ordered Sn0.375Ge0.625 in P3m1, No. 156, at p = 0.5 GPa by DFT (PBE) → volume strain εV -1.038 %
SbVAs2Br2 in P-6m2, No. 187 by PBE+D3(BJ) → lattice parameter along the a axis 3.652 Å, cell length c 12.66 Å, crystal density 5.481 g/cm3, average nearest-neighbour interatomic distance 2.742 Å
Ge2SiN4 in Cc, No. 9, +1.5% (100) biaxial strain by DFT-LDA (remark: doubtful) → harmonic mean of the directional hole effective masses 1.404 m_e
rock salt indium nitride in Fm-3m, No. 225 by DFT (PBEsol) (remark: doubtful: the gap is so narrow that the bands may be crossed or inverted) → calculated Eg (direct) 0.930 eV [expt.: InN (P63mc): band gap 0.7 eV (photoluminescence)]
Ga2In2AsSb3 in Pm, -3% biaxial strain in the (100) plane by r2SCAN meta-GGA → lattice parameter along the a axis 7.725 Å, b 4.277 Å, cell length c 7.417 Å, crystal density 5.784 g/cm3, average nearest-neighbour interatomic distance 2.572 Å, shortest bond length from In to its first coordination sphere 2.623 Å
Ta2NbCo9 in P-3m1, No. 164 by DFT (PBE) → E_form -0.22 eV per atom
Re2S3Se, sheet by DFT (PBEsol) → average DOS within approximately ±0.2 eV of the Fermi level 0.249 states/eV per atom
TiPb2O6 in C222 by r2SCAN meta-GGA (remark: doubtful) → electron effective mass 1.78 m_e
Ga3P2As in P3m1, No. 156 by PBEsol+D3(BJ)-ATM → E_form -0.34 eV per atom
orthorhombic barium titanate, +2.4% (100) biaxial strain by revPBE → strain energy 3.953 meV per atom, mean biaxial stress (tension positive) 1.720 GPa
Bi2RuFeO6 in R3, No. 146 by DFT (PBE) → net magnetization 0.39 μ_B/atom
ordered Si0.5Ge0.5 in Cm, No. 8 by HSE06@PBE → calculated VBM–CBM gap 1.06 eV [expt.: Si0.5Ge0.5 (alloy, amorphous): optical gap 1.43 eV (film, hydrogenated a-Si,Ge:H, about 50 at.% Ge, magnetron sputtered, Tauc plot)]
ordered Sc0.8Al0.2N in I4/mmm, No. 139 by SevenNet-l3i5 (machine-learned potential) → E_form -1.74 eV per atom
ordered Zn0.5Hg0.5S in P3m1, No. 156 by DFT (PBEsol) → electron effective mass 0.06 m_e
brucite-type H2CoO2, -0.8% (0001) biaxial strain by optB88-vdW (remark: doubtful: the average over energy may be far from the value at the Fermi level itself, and can even change the other way) → average DOS within approximately ±0.2 eV of the Fermi level 0.936 states/eV per atom
Na2TiMoO6 in Pmm2, No. 25 by DFT-LDA → calculated VBM–CBM gap 0.64 eV